At the r2SCAN level, CaPt2Au4 (I4/mmm) shows an E_form of -0.41 eV atom⁻¹.

According to optB86b-vdW, Sr2CuGa (R3m) has an E_form of -0.26 eV atom⁻¹.

At the r²SCAN+rVV10 level, BeAl2SiN4 (Pc) shows an E_form of -1.55 eV atom⁻¹.

According to HSE06, Zn2SeS (P-4m2) has an E_form of -0.91 eV atom⁻¹.

According to r2SCAN, La3CoZn (P21/m) has an E_form of -0.09 eV atom⁻¹.

In experiments on Ni3C (hexagonal, R-3c), the formation enthalpy is 36 kJ/mol (298 K). According to PBEsol, rhombohedral trinickel carbide has an E_form of 0.01 eV atom⁻¹.

As measured, Ni2Si (Pnma) has a formation enthalpy of -141 kJ/mol (thermochemical value of Oelsen and Samson-Himmelstjerna). At the r2SCAN level, dinickel silicide (I4/mmm) shows an E_form of -0.38 eV atom⁻¹.

According to HSEsol, Cu3TaTe3S (R3m) has an E_form of -0.47 eV atom⁻¹.

At the r2SCAN level, TaRhP (Pnma) shows an E_form of -0.86 eV atom⁻¹.

According to r2SCAN, Sc5Si2Te2 (Cmcm) has an E_form of -0.89 eV atom⁻¹.

According to r²SCAN+U, CuV5O12 (C2) has an E_form of -2.21 eV atom⁻¹.

At the r2SCAN level, Zn2NI (Pnma) shows an E_form of -0.34 eV atom⁻¹.

At the r2SCAN level, AlTiN2 (P4/mmm) shows an E_form of -1.52 eV atom⁻¹.

At the r2SCAN level, CuAl2-type iron distannide shows an E_form of 0.13 eV atom⁻¹.

At the r2SCAN level, CuRh2Te4 (Fd-3m) shows an E_form of -0.40 eV atom⁻¹.

According to r2SCAN, Lu2InC (P63/mmc) has an E_form of -0.59 eV atom⁻¹.